First-principles data

GGA-PBEsol gives V₆Na₃N₁₁ (space group P4bm) (+2.4% biaxial strain parallel to (100)) an effective mass of electrons of 1.52 m0.
r²SCAN predicts that K₂S₂O₄ClF (space group Pm) (ε = -3% along [100], all other strain components zero) (remark: doubtful) has an effective mass of electrons of 0.41 m0.
mBJ gives WMoO6 (space group P4cc) (-2.25% biaxial strain in the (001) plane) (remark: doubtful) an effective mass of electrons of 0.41 m0.
GGA-PBEsol gives Te₂MoO₉ (space group P-3m1) (under an applied pressure of 9 GPa) an effective mass of electrons of 0.27 m0.
r²SCAN+D3(BJ) gives InGaAlN3 (space group Imm2) an effective mass of electrons of 0.18 m0.
GGA-PBE predicts that NbScO₄ (space group Cmmm) (+1.2% [100]/[001] shear strain) has an effective mass of electrons of 0.84 m0.
GGA-PBE gives Al₃As₂Sb (space group P3m1) an effective mass of electrons of 0.09 m0.
revPBE predicts that SnGe2SiO8 (space group Cmm2) has an effective mass of electrons of 0.26 m0.
DFT-LDA gives ordered Ge₀.₅Sn₀.₅O₂ (space group C2) an effective mass of electrons of 0.49 m0.
r²SCAN gives ordered Hg₀.₅Zn₀.₅S (space group P3m1) (under an applied pressure of 3 GPa) an effective mass of electrons of 0.12 m0.
GGA-PBEsol predicts that AlLiTe₂ (space group R3m) has an effective mass of electrons of 0.14 m0.
PBEsol+D3 predicts that Zn4S3O (space group Cm) (-2.4% biaxial strain in the (010) plane) has an effective mass of electrons of 0.20 m0.
GGA-PBEsol predicts that ordered In₀.₅Al₀.₅N (space group P3m1) has an effective mass of electrons of 0.15 m0.
GGA-PBE predicts that CsLiTeO4 (space group I-4) has an effective mass of electrons of 0.77 m0.
GGA-PBEsol predicts that Cs2BiSbO4 (space group C2) (C2 order with 33% unlike pairs) has an effective mass of electrons of 0.91 m0.
r²SCAN+D4 predicts that ordered In₀.₅Ga₀.₅P (space group Cm) (ε = +1.5% along [100], all other strain components zero) has an effective mass of electrons of 0.09 m0. As measured, In0.5Ga0.5P (alloy, F-43m) has an electron mass of 0.092 m_e (film, optically detected cyclotron resonance).
vdW-DF-C09 gives BiZrBaNaO₆ (space group F-43m) an effective mass of electrons of 0.33 m0.
LAK gives TiZr₂GeO₈ (space group Cm) (under an applied pressure of 15 GPa) (remark: doubtful) an effective mass of electrons of 3.28 m0.
GGA-PBEsol gives Cu3NbTe2S2 (space group Cmm2) an effective mass of electrons of 0.95 m0.
DFT-LDA gives ilmenite-type MgGeO₃ (space group R-3) (uniaxial [11-20] strain of +1.5%) an effective mass of electrons of 0.35 m0.
r²SCAN predicts that ZnSe (space group R3m) has an effective mass of electrons of 0.13 m0. As measured, ZnSe (zincblende, F-43m) has an electron mass of 0.14 m_e.
PBEsol+D3(BJ) gives GeSi₂N₄ (space group Cc) (+2% biaxial strain parallel to (001)) an effective mass of electrons of 0.42 m0.
r²SCAN gives Cd2TeSe (space group P-4m2) (-2.4% biaxial strain in the (110) plane) an effective mass of electrons of 0.09 m0.
RPBE predicts that LuYSi₂O₇ (space group C2) has an effective mass of electrons of 0.52 m0.
GGA-PBE predicts that ScYO₃ (space group P2/m) (+0.5% biaxial strain parallel to (001)) has an effective mass of electrons of 1.37 m0.
DFT-LDA predicts that GaBN₂ (space group P3m1) has an effective mass of electrons of 0.56 m0.
GGA-PBEsol gives γ-Mg₂SiO₄ an effective mass of electrons of 0.38 m0.
GGA-PBEsol gives CdPb₃SSe₃ (space group R3m) an effective mass of electrons of 0.12 m0.
GGA-PBEsol predicts that Al₂ScLaO₆ (space group I-42m) has an effective mass of electrons of 1.32 m0.
MS2 predicts that SnCs₂BrClI₄ (space group I4mm) (+3% biaxial strain in (001), no Poisson relaxation) has an effective mass of electrons of 0.43 m0.
r²SCAN gives Nb₂S₅ (space group Pmmn) an effective mass of electrons of 0.78 m0.
GFN1-xTB (tight binding) gives AlB7N8 (space group Pmm2) (remark: doubtful: it relaxed to a cell whose proportions differ from the given one's by over 8%) an effective mass of electrons of 1.27 m0.